DFT results

* ordered In₀.₅Ga₀.₅Te (#23), under biaxial strain of +1% in the (010) plane: r2SCAN+SOC volume per atom 31 Å^3/atom
* B2 ruthenium aluminide (#221), uniaxial [110] strain of -2.4%: PET-MAD-S 1.6 (machine-learned potential) volume per atom 13 Å^3/atom; vs observed: unstrained RuAl (Pm-3m): volume = 13.39 Å³/atom (diffraction)
* LuAP (LuAlO₃) (#74): r²SCAN volume per atom 10 Å^3/atom
* PbS (I4/mmm): r2SCAN+rVV10 volume per atom 26 Å^3/atom; vs observed: PbS (Fm-3m): volume = 25.86 Å³/atom (120 K, diffraction)